DFT results

Within PBE, a (110)-oriented surface of MoGeSi (space group No. 107) (7.0 Å film) is found to have a mean nearest-neighbor separation of 2.580 Å, a film thickness t from the outermost nuclear positions of 4.921 Å and a smallest interatomic separation of 2.524 Å.
PtNiSi (space group F-43m) was studied in PBE, where its atomic volume equals 14.3 A^3/atom.
Within LDA, a (001)-oriented surface of magnesium titanate (space group No. 12) (5.9 Å film) is found to have a valence band maximum below the vacuum level of 6.98 eV.
lithium sodium carbonate (space group No. 12) was studied in PBEsol (remark: doubtful: it includes the strain energy of another functional's geometry), where its formation enthalpy equals -1.77 eV per atom.
Within PBE, a (010)-oriented surface of InGaS<sub>3</sub> (space group No. 8) (3.8 Å film) is found to have a theoretical band-gap energy of 2.25 eV. Measurements on bulk InGaS3 (P61) find a band gap of 2.73 eV (imaging spectroscopic ellipsometry).
Within rev-vdW-DF2, a neutral selenium-site vacancy (site 3 of 4) in NbSeTe (space group No. 156) (36-atom cell, from the pure elements) (remark: doubtful: it includes the strain energy of another functional's geometry) is found to have an E<sub>f</sub> of 2.58 eV.
Ta<sub>2</sub>NbN<sub>3</sub> (space group No. 189) was studied in TPSS, where its atomic volume equals 11.6 A^3/atom.
The (10-10) surface of L11 NiCu (space group R-3m) (4.3 Å film) was studied in AM05, where its magnetic moment equals 0.22 Bohr magnetons per atom.
LiCdPtSn (space group No. 216) was studied in r2SCAN, where its cell parameter a equals 6.545 Å, its density equals 10.26 g cm⁻³, its mean nearest-neighbor separation equals 2.834 Å and its smallest interatomic separation equals 2.834 Å.
Within revPBE+D3(BJ), a (11-20)-oriented surface of SnGe<sub>3</sub> (space group No. 160) (8.5 Å film, hydrogen-capped) is found to have a valence band maximum below the vacuum level of 4.45 eV.
A (0001)-oriented surface of alpha-cobalt (18.1 Å film) was studied in PBE, where its surface energy σ equals 2.12 J/m^2. Experimentally, Co (β (HCP), P63/mmc) has a mean surface energy of 2.1 J/m².
NaInF<sub>4</sub> (space group No. 166) was studied in PBEsol, where its cell parameter a equals 3.822 Å and its lattice parameter c equals 18.21 Å.